| Crystal | Symmetry | Case | experimental value | Theory | Volume [Å³/atom] |
|---|---|---|---|---|---|
| HgAlSI | P3m1 | - | - | r²SCAN | 30.4 |
| Ti3Ge | Pm-3m | - | - | r²SCAN | 16.0 |
| InAl2As3 | P3m1 | - | - | GGA-PBEsol | 24.6 |
| LuNbO4 | Cmc2_1 | - | - | GGA-PBEsol | 12.9 |
| LiIrS2 | P63/mmc | - | - | GGA-PBEsol | 16.5 |
| zinc-blende BeSe | F-43m | - | - | GGA-PBEsol | 16.9 |
| La4AsPCl4 | C2/m | - | - | rev-vdW-DF2 | 29.0 |
| ordered Cs0.5Rb0.5Br | P4/mmm | - | - | DFT-LDA | 33.6 |
| B4NAs3 | Pmm2 | - | - | PET-OMat-S (machine-learned potential) | 11.8 |
| InTaO4 | Cmmm | - | InTaO4 (P2/c): volume 11.98 Å³/atom (diffraction) | r²SCAN | 12.4 |
| full-Heusler ZrRu2Sn | - | (001) in-plane biaxial strain of +1% | - | HISS | 16.5 |
| CdO | Fm-3m | - | volume 12.95 Å³/atom (diffraction) | TM | 13.2 |
| chalcopyrite ZnSnAs2 | I-42d | uniaxial strain ε = -1.6% along [001] | unstrained ZnSnAs2 (I-42d): volume 25.04 Å³/atom (diffraction) | PET-OMat-S+D3(BJ) (machine-learned potential) | 25.2 |
| ordered Mg0.25Zn0.75SnAs2 | P1 | - | - | r²SCAN | 25.9 |
| BaTeO3 | P2_1/m | - | volume 18.76 Å³/atom (diffraction) | GGA-PBEsol | 18.2 |
| Ta2Pd | P4/nmm | - | - | EAM (force field) | 17.4 |